Calculated properties

Task: estimate the PBE+D3(BJ) result for a (100) thin film of silica (about 8 Å thick).
Answer: calculated band gap 4.60 eV

Task: estimate the GGA-PBEsol result for PtCd2 [Fm-3m].
Answer: calculated band gap 0.00 eV

Task: estimate the HSEsol result for GaAlO3 [Cm].
Answer: calculated band gap 4.76 eV
As measured, GaAlO3 (alloy, R-3c) has a band gap of 6.45 eV (film, XPS energy-loss onset).

Task: estimate the HSE06@PBE result for Bi4S4I3Cl [Pm].
Answer: calculated band gap 2.38 eV

Task: estimate the revTPSS result for karrooite (magnesium dititanate) [Cmcm].
Answer: calculated band gap 2.93 eV
Experiment gives MgTi2O5 (Cmcm) a band gap of 3.6 eV (298 K).

Q: What does r2SCAN meta-GGA give for the (100) surface of BaAl2Te4 [I422] (16.9 Å film)?
A: The calculated band gap is 2.07 eV.

Q: What does HSE06@PBE give for the (110) surface of rubidium hexafluorosilicate [Fm-3m] (9.2 Å film)?
A: The calculated band gap is 8.64 eV.

Task: estimate the GGA-PBE result for CdHgZn2Se4 [Pmm2].
Answer: calculated band gap 0.26 eV

Q: What does MS2 give for ZnCdNi4O8 [I-4m2]?
A: The calculated band gap is 0.00 eV.

Q: What does GGA-PBE give for cadmium hafnate [R3c]?
A: The calculated band gap is 2.53 eV.

Q: What does DFT-LDA give for Hg4SeSTe2 [Pm]?
A: The calculated band gap is 0.00 eV.

Q: What does r2SCAN meta-GGA give for Sc2AlGaO6 [R3]?
A: The calculated band gap is 4.89 eV.

Q: What does r2SCAN meta-GGA give for the (11-20) surface of WMoC2 [P-6m2] (7.2 Å film)?
A: The calculated band gap is 0.00 eV.
Experiment gives bulk WMoC2 (hexagonal, P-6m2) a band gap of 0 eV (a metal, no gap).

Task: estimate the HSE06@PBE result for the (11-20) surface of CuPt-ordered Ga2PAs [R3m] (8.0 Å film).
Answer: calculated band gap 1.81 eV
When bulk Ga2PAs (alloy, F-43m) is measured, the band gap is 2.0 eV (300 K).

Task: estimate the GGA-PBEsol result for brookite titanium dioxide.
Answer: calculated band gap 2.33 eV
In the lab, it shows a band gap of 3.1 eV (brookite).

Q: What does GGA-PBEsol give for CoPtSi4 [R-3m]?
A: The calculated band gap is 0.00 eV.

Q: What does GGA-PBE give for the (11-20) surface of TaPbS2 [P63/mmc] (4.9 Å film)?
A: The calculated band gap is 0.00 eV.
As measured, bulk TaPbS2 (P63/mmc) has a band gap of 0 eV (a metal, no gap).

Q: What does HSE06+D3(BJ)-ATM give for the (100) surface of LiLaTiO4 [P4/nmm] (7.5 Å film)?
A: The calculated band gap is 4.52 eV.

Task: estimate the GGA-PBE result for the (110) surface of zinc-blende indium phosphide (8.4 Å film).
Answer: calculated band gap 1.22 eV
When bulk InP (zincblende, F-43m) is measured, the band gap is 1.34 eV (300 K, direct).

Task: estimate the HSE06@PBE result for SbPbAsO6 [P312].
Answer: calculated band gap 3.45 eV

Task: estimate the HSE06@PBE result for the (11-20) surface of Al3As2Sb [P3m1] (4.1 Å film).
Answer: calculated band gap 2.40 eV

Task: estimate the HSE06 hybrid DFT result for GeSb2Se4 [R3m].
Answer: calculated band gap 0.34 eV

Q: What does GGA-PBEsol give for the (11-20) surface of ilmenite potassium metaantimonate (5.4 Å film)?
A: The calculated band gap is 2.52 eV.

Task: estimate the GGA-PBE result for the (001) surface of testibiopalladite (PdSbTe) (13.3 Å film).
Answer: calculated band gap 0.00 eV
Experimentally, bulk PdSbTe (cobaltite type) has a band gap of 0 eV (a metal, no gap).

Task: estimate the r2SCAN+rVV10 result for tin monoxide [Pnma].
Answer: calculated band gap 1.81 eV
Measurements on SnO (P4/nmm) find a band gap of 0.7 eV (indirect, optical absorption).

Task: estimate the HSE06@PBE result for a sheet of MoSSe [P-3m1] (2 layers).
Answer: calculated band gap 1.37 eV
Experiment gives MoSSe (P3m1) a band gap of 1.96 eV (film, 1 layer, 13 K, scanning tunnelling spectroscopy).

Q: What does HSEsol give for KRbSn2O3 [R-3m]?
A: The calculated band gap is 1.88 eV.

Task: estimate the GGA-PBEsol result for InAlO3 [C2/m].
Answer: calculated band gap 2.49 eV

Q: What does GGA-PBEsol give for CoRu [Cmcm]?
A: The calculated band gap is 0.00 eV.

Q: What does PBE+D3 give for SrZn2Ag [P4/mmm]?
A: The calculated band gap is 0.00 eV.

Task: estimate the HSE06 hybrid DFT result for a sheet of CrBr3 [R-3] (1 layer).
Answer: calculated band gap 2.96 eV
When bulk CrBr3 (R-3) is measured, the optical gap is 1.68 eV (4.2 K, optical absorption).

Task: estimate the HSE06@PBE result for an ultrathin sheet of Bi2Sb2Se3Te3 [Cm] (1 layer).
Answer: calculated band gap 1.23 eV